Computed values

When Na2IrO3 [C2/m] is calculated with HSE06+D3, the cell length a is 5.391 angstrom, the b-axis length is 9.282 angstrom, the c-axis lattice parameter is 5.469 angstrom and the interaxial angle β is 109.41 degrees. Measurements on it find a = 5.427, b = 9.395, c = 5.614 Å (monoclinic honeycomb, single crystal, x-ray diffraction, on the paper's own axes).